DFT results

Task: estimate the anisotropic Eliashberg theory in r2SCAN result for PrZrN₂ (R-3m).
Answer: anisotropic Migdal–Eliashberg critical temperature Tc (r²SCAN, SOC-corrected where applicable) 3.6 K

Q: What does r2SCAN+U give for ZnCrF₅ (C2/c)?
A: The theoretical band gap is 3.6 eV.

Q: What does r²SCAN give for the (0001) surface of Ba7Al13 (P-3m1)?
A: The surface energy σ is 0.5 J/m².

Task: estimate the r2SCAN+rVV10 result for the (1 0 0) surface of lead hexathiohypodiphosphate (P2₁/c).
Answer: surface energy σ 0.3 J/m²

Q: What does Boltzmann transport at a constant relaxation time (r2SCAN's bands fitted to HSE06's, with spin-orbit coupling) give for B1 cadmium sulfide (temperature: 600, bands: hse06, doping: 21)?
A: The power factor S²σ at optimal electron doping at 600 K for a relaxation time of 10 fs is 17.8 μW/(cm K²), the n-type PF_max (best axis, 600 K, τ = 10 fs) is 17.8 μW/(cm K²), the ratio of the maximum n-type power factor along the best axis to the worst-axis power factor at the same carrier concentration and 600 K is 1.0, the Seebeck coefficient at 600 K and a hole concentration of 10²¹ cm⁻³ in the constant relaxation time approximation is 205 uV/K, the hole transport effective mass at 600 K and a carrier density of 10²¹ cm⁻³ is 0.52 mₑ and the p-type Fermi surface complexity factor Nv*K* (10²¹ cm⁻³, 600 K) is 29.9.

Task: estimate the r2SCAN, with independent particles result for Pd₇Se₄ (P2₁2₁2).
Answer: k (film, λ = 365 nm) 2.02 and film refractive index at 365 nm 2.24

Task: estimate the r2SCAN+rVV10 result for InGe2Sb (I-42d).
Answer: Λ50 at 300 K (phonon BTE, r2SCAN) 281.9 nm and Γ_4ph/Γ_total of heat-carrying phonons at 300 K (r2SCAN, BTE) 20.0 %

Q: What does r²SCAN give for palmierite-type barium orthovanadate?
A: The mass density is 5.16 g cm⁻³, the decomposition energy ΔEd (compound minus competing phases) is -141 meV atom⁻¹ and the cohesive energy of the solid is 6.07 eV per atom.
As measured, it has a density of 5.14 g/cm³ (hexagonal, 298 K).

Task: estimate the r²SCAN result for the (20-21) surface of Lu₃NiGa₅ (P-62m) (spin-restricted).
Answer: surface energy σ 1.5 J/m²

Task: estimate the HSE06 result for tricalcium tungstate (R-3).
Answer: theoretical band gap 4.9 eV
Measurements on Ca3WO6 (P21/c) find a band gap of 3.6 eV (powder, diffuse reflectance).

Q: What does HSE06 give for Bi₃ScS₆ (R-3)?
A: The ΔEf is -0.8 eV per atom.

Task: estimate the PBEsol, from the optical spectrum result for TiW (Cmmm) (wavelength: 555, thickness: 200).
Answer: free-carrier plasma energy 7.10 eV

Task: estimate the r²SCAN result for Ti₈ON₃ (P2/m).
Answer: shear modulus 114 GPa and tensile modulus 288 GPa

Q: What does evGW0 give for orthorhombic GeS (Pnma)?
A: The theoretical band gap is 1.9 eV.
In experiments on it, the band gap is 1.65 eV (orthorhombic, direct).

Task: estimate the r²SCAN result for K₂BaCdP₂ (Pmc2₁).
Answer: shear modulus 16 GPa and tensile modulus 42 GPa

Q: What does r²SCAN give for Y₂Mn₅Co₁₂ (R-3m) (wavelength: 633, thickness: 10)?
A: The b* value is 1, the chroma is 1, the solar absorptance of a flat surface is 38 %, the visible light transmittance of a film 10 nm thick is 19 %, the spectral bandwidth of optical hyperbolicity is 0.00 eV and the reflectivity difference ΔR between polarisations at λ = 633 nm is 0 points.

Q: What does r²SCAN give for Ba₃WN₃ (P6₃/m)?
A: The volume is 25 A^3/atom.

Q: What does r²SCAN give for Co2CrGa (Fm-3m)?
A: The net magnetization is 0.8 μB per atom.
As measured, Co2CrGa (Fm-3m) has a saturation moment per atom of 0.752 μB (spontaneous moment from magnetization).

Task: estimate the linear response in r2SCAN result for LaAl₄ (I4/mmm).
Answer: electron-phonon coupling constant 0.53

Q: What does Boltzmann equation in r2SCAN+U give for GaCrO₃ (C2/c)?
A: The off-diagonal share of the phonon thermal conductivity at 600 K in an r2SCAN+U BTE calculation is 3.88 % and the average frequency-normalised phonon broadening at 600 K from r2SCAN+U Boltzmann transport calculations is 1.34 %.

Q: What does Meep, on PBEsol give for CoIn (P4/nmm) (gap: HSE06)?
A: The mask-induced best-focus difference between two pitches is 18.9 nm and the photomask dense-line image contrast is 94.2 %.

Q: What does HSE06 give for lanthanum stannate (Fd-3m)?
A: The theoretical lowest direct bandgap is 4.39 eV.
In experiments on La2Sn2O7 (Fd-3m), the band gap is 4.5 eV (pyrochlore).

Task: estimate the r²SCAN result for L12 YPt₃.
Answer: line resistivity at 8 nm linewidth and 300 K (square cross-section, r2SCAN) 25.9 uOhm cm

Task: estimate the r²SCAN result for Hf₃Co₄Si₄ (Immm) (spin-restricted).
Answer: shear modulus 120 GPa and tensile modulus 299 GPa